Ga4AlBAs4Sb2 (Cm); r²SCAN; average electron effective mass: 0.07 m_e
Ag1 Cl6 Co1 Cs2 (P-3m1, no. 164); PBEsol; lowest zone-centre optic mode frequency (negative when imaginary): 42.34 cm⁻¹
Ni2RhAl3 (P3m1); WC; density of electronic states g(E) within roughly 0.2 eV on either side of the Fermi level: 0.571 states/eV per atom
Ga6 In1 P7 (I-4m2, no. 119), +2% biaxial strain in the (110) plane, other dimensions held; r²SCAN; mh* (harmonic average over directions): 0.228 m_e; energy relative to the unstrained structure: 9.321 meV per atom; average of the two in-plane principal stresses (tension taken as positive): 3.575 GPa
Rb2PbTe2 (Ibam), +0.75% biaxial strain in the (001) plane; PBEsol; mh* (harmonic average over directions): 1.649 m_e; energy relative to the unstrained structure: 0.410 meV per atom; average of the two in-plane principal stresses (tension taken as positive): 0.202 GPa
Co1 Cu3 Sn4 (P-3m1, no. 164); HSE06; lowest zone-centre optic mode frequency (negative when imaginary): 69.51 cm⁻¹
C2 Mg1 (P42/mnm, no. 136), +1.6% biaxial strain in the (001) plane; DD-RSH-CAM; computed lowest direct bandgap: 4.942 eV; median optical excitation energy: 8.996 eV
C10H8Br2F2Sb2Ni (P-1); LDA (remark: doubtful: it includes the strain energy of another functional's geometry); ΔEf: 0.03 eV/atom
K2CdGeSe4 (I-4); evGW0@r2SCAN; photon energy at which the absorption coefficient reaches 10 μm⁻¹: 3.924 eV; reflectivity at 589 nm: 14.61 %; real part of the complex refractive index at 589 nm: 2.237; imaginary part of the refractive index at 589 nm: 0.000; real part of the complex refractive index at 193 nm: 2.305; imaginary part of the refractive index at 193 nm: 1.228
Nb5 Te2 (I4/mmm, no. 139); MS0; density of electronic states g(E) within roughly 0.2 eV on either side of the Fermi level: 0.837 states/eV per atom
Al5 Ir1 Ni3 Pt1 (P4mm, no. 99), +2.4% biaxial strain in the (001) plane, other dimensions held; PBEsol; density of electronic states g(E) within roughly 0.2 eV on either side of the Fermi level: 0.363 states/eV per atom; energy relative to the unstrained structure: 16.97 meV per atom; average of the two in-plane principal stresses (tension taken as positive): 8.699 GPa
La2RhCd4Ge2 (I4/mmm); MACE-MPA-0 (machine-learned potential) (remark: without LO-TO splitting); maximum zone-center phonon frequency (no LO-TO splitting): 170 cm⁻¹
Nb12InAl3 (Pmmm), -0.75% uniaxial strain along [010]; vdW-DF-C09; density of electronic states g(E) within roughly 0.4 eV on either side of the Fermi level: 1.222 states/eV per atom
Ga2 In2 S1 Te3 (Cmcm, no. 63); LDA (remark: doubtful: it includes the strain energy of another functional's geometry); ΔE relative to the Fmm2 configuration: -2.107 meV per atom
Co5 Ir1 Mo2 (Amm2, no. 38); rev-vdW-DF2 (remark: doubtful: it includes the strain energy of another functional's geometry); ΔEf: -0.13 eV/atom
fergusonite LuNbO4 (C2/c), -1% uniaxial strain along [010]; HSE06; lattice parameter a: 6.999 Å; b lattice parameter: 10.75 Å; unit-cell parameter c: 5.051 Å; D_calc: 7.776 g cm⁻³; mean nearest-neighbour distance: 1.938 Å; shortest O–X distance (X in the first shell): 1.842 Å; vs lab value: LuNbO4 (C2/c): a = 6.981, b = 10.827, c = 5.041 Å (single crystal, single-crystal X-ray diffraction, on the paper's own axes)